CdPbPCl (P3m1); rev-vdW-DF2; calculated energy gap 0.00 eV
AgLaO2 (R-3m); GW (G0W0@PBE); calculated energy gap 2.78 eV
ordered Sc₀.₇₅Al₀.₂₅N (R3̄m); DFT-LDA (remark: doubtful: the gap is so narrow that the bands may be crossed or inverted); calculated energy gap 0.10 eV
Li₂TaNbO₆ (Amm2), +1.5% biaxial strain in the (100) plane; HSE06@PBE; calculated energy gap 5.45 eV
Pb₂NBr (R3̄m); r²SCAN+rVV10; calculated energy gap 0.00 eV
CrTaTe4 (P2/m), -1% uniaxial strain along [010]; rev-vdW-DF2; calculated energy gap 0.00 eV
Ti2CrFe (P4/mmm), on the lattice of V2CrFe; GGA-PBEsol; calculated energy gap 0.00 eV
rock-salt ZnO; GW (G0W0@PBE); calculated energy gap 1.85 eV; vs lab value: ZnO (P63mc): band gap = 3.35 eV (300 K)
In₂CTe (R3m), +0.75% uniaxial strain along [0001]; TPSS; calculated energy gap 0.00 eV
Sn₄PbGeTe₆ (C2/m); r²SCAN; calculated energy gap 0.35 eV
SnGeSeTe (R3m), +1% biaxial strain in the (11-20) plane, other dimensions held; PBE0@PBE; calculated energy gap 1.11 eV
Fe₂PtPd₃Ni₂ (Amm2); GGA-PBEsol; calculated energy gap 0.00 eV
Cu₂BiSbS₄ (P2₁/m); HSE; calculated energy gap 1.24 eV
MgZn₆O₇ (R3m), +3% biaxial strain in the (0001) plane, other dimensions held; GGA-PBEsol; calculated energy gap 0.71 eV
Lu₂MnGeTe₅ (P3m1); DFT-LDA; calculated energy gap 0.00 eV
V2O3 (Ia-3); HSEsol; calculated energy gap 0.00 eV; vs lab value: V2O3 (C2/c): band gap = 0.6 eV (at an unstated temperature)